With PBE, we obtain for Si7Sn (#215) a volumetric mass density of 2.960 g/cm^3, an average distance from each atom to its closest neighbor of 2.413 Å, a unit cell dimension a of 5.613 Å and a ⟨d_NN⟩ (Sn site, 4-fold coordination) of 2.548 Å. Calculations on AuBiClSb (#160) (at 1 GPa) with HSE06 yield a calculated band gap of 1.20 eV. Calculations on wurtzite BSb with PBEsol yield an E_form of 0.37 eV per atom. With r2SCAN, we obtain for AsTa (#225) an average volume per atom of 18.0 A^3/atom. With PBEsol, we obtain for GeN8Si2Sn3 (#6) (under biaxial strain of +2.4% in the (001) plane) a total energy per atom referenced to zero strain of 11.32 meV atom⁻¹ and a half-trace of the in-plane stress tensor (compression negative) of 5.694 GPa. Calculations on CoNi3Si4 (#26) with r2SCAN yield an average DOS within approximately ±0.4 eV of the Fermi level of 0.285 states/eV per atom. With LDA, we obtain for rock-salt AsGa (#225) a bulk modulus of 87 GPa. In experiments on AsGa (zincblende, F-43m), the bulk modulus is 77 GPa. With SevenNet-0 (machine-learned potential), we obtain for CoNi2PtSi4 (#6) (under biaxial strain of +2.4% in the (001) plane) a total energy per atom referenced to zero strain of 8.287 meV atom⁻¹ and a half-trace of the in-plane stress tensor (compression negative) of 4.190 GPa. Calculations on O5Te2Zn (#60) with PBE (remark: doubtful: it includes the strain energy of another functional's geometry) yield an E_form of -1.12 eV per atom. With LDA, we obtain for 3R graphite (C) (initial symmetry C2/m) a bulk modulus of 171 GPa. In experiments on C (diamond, Fd-3m), the bulk modulus is 443 GPa (298 K). With PBE0, we obtain for Al2InN4Y (#12) a calculated smallest direct gap of 3.852 eV. With GW (G₀W₀@PBE), we obtain for PtS4Sn (#10) (under biaxial strain of +2% in the (100) plane) a calculated band gap of 1.27 eV. With PBEsol, we obtain for Ge9Sn (#44) (+2.25% axial strain along [100] at fixed cross-section) an average DOS within approximately ±0.2 eV of the Fermi level of 0.037 states/eV per atom, a total energy per atom referenced to zero strain of 4.337 meV atom⁻¹ and a uniaxial tensile stress (negative in compression) of 2.598 GPa. With r²SCAN+rVV10, we obtain for CaHf2O6Sr (#25) an electron effective mass m* of 0.66 mₑ. Calculations on HgMgSeTe (#25) (keeping the HgCdSeTe lattice) with PBE yield an average distance from each atom to its closest neighbor of 2.733 Å and a ⟨d_NN⟩ (Mg site, 4-fold coordination) of 2.745 Å. Calculations on Fe4TiY (#216) with r2SCAN (remark: doubtful: it includes the strain energy of another functional's geometry) yield an E_form of -0.05 eV per atom. With PET-OMat-S (machine-learned potential), we obtain for Al2Cu (P-3m1) (-1% biaxial strain in the (0001) plane) (remark: without LO-TO splitting) a highest-frequency Γ mode without LO–TO splitting of 345 cm⁻¹. With LDA, we obtain for Br5Cl3Zr2 (#1) (under biaxial strain of +1.2% in the (010) plane) a total energy per atom referenced to zero strain of 0.947 meV atom⁻¹ and a half-trace of the in-plane stress tensor (compression negative) of 0.431 GPa. With PBE, we obtain for BiGeSb3Te7 (#156) a calculated smallest direct gap of 0.194 eV. With PET-OMat-S (machine-learned potential), we obtain for Ge2Li3 (#127) an E_form of -0.27 eV per atom. With PBEsol, we obtain for Ga3InP4 (#160) (under biaxial strain of +3% in the (0001) plane) a unit cell dimension a of 4.036 Å, a cell length c of 38.02 Å, a volumetric mass density of 4.160 g/cm^3, an average distance from each atom to its closest neighbor of 2.385 Å, a minimum distance from Ga to its nearest neighbors of 2.348 Å and a longest Ga–X distance (X = first-shell neighbor) of 2.438 Å. Calculations on AuNaSe (#194) with PET-MAD-S 1.6 (machine-learned potential) (remark: doubtful: the cell is unstable against strain in DFT) yield an elastic stiffness c44 of 7.30 GPa, a Voigt-Reuss-Hill Poisson ratio ν_VRH of 0.366, a speed of sound (longitudinal, polycrystalline) of 2.816 km s⁻¹, an aggregate shear-wave velocity V_S of 1.295 km s⁻¹ and a Debye temperature derived from elastic moduli of 152.7 K. With PBE, we obtain for hexagonal SeZn (under biaxial strain of +1% in the (0001) plane) an average volume per atom of 23.8 A^3/atom. Measurements on unstrained SeZn (P63mc) find a volume of 22.39 Å³/atom (diffraction). With rev-vdW-DF2, we obtain for SnGe4STe4 (R3m) (+1.5% uniaxial strain along [11-20]) a unit cell dimension a of 4.195 Å, a cell length c of 53.17 Å, a volumetric mass density of 5.796 g/cm^3, an average distance from each atom to its closest neighbor of 2.818 Å, a minimum distance from Te to its nearest neighbors of 2.835 Å and a longest Te–X distance (X = first-shell neighbor) of 3.225 Å. Calculations on LaBiIn2O6 (P-3m1) with MACE-MPA-0+D3(BJ) (machine-learned potential) yield an E_form of -2.16 eV per atom. Calculations on HgI (#186) with rSCAN (remark: doubtful: it includes the strain energy of another functional's geometry) yield an energy relative to the I4/mmm phase of 305.3 meV atom⁻¹. With PBEsol, we obtain for BaCaO4V (#107) (under biaxial strain of +1.5% in the (100) plane) an average volume per atom of 13.5 A^3/atom. Calculations on ε-InSe (under biaxial strain of +3% in the (0001) plane) with PBE+D4 yield an average volume per atom of 30.2 A^3/atom. Calculations on C2SiTi (#156) (at 12 GPa) with LDA yield an electron effective mass m* of 0.87 mₑ. With LDA, we obtain for O3PbZr (#38) an electron effective mass m* of 0.33 mₑ. Calculations on AsNb2P (#44) with PBEsol yield a longest P–X distance (X = first-shell neighbor) of 2.548 Å. Calculations on BInN2 (#115) with revTPSS (remark: without LO-TO splitting) yield a highest-frequency Γ mode without LO–TO splitting of 870 cm⁻¹.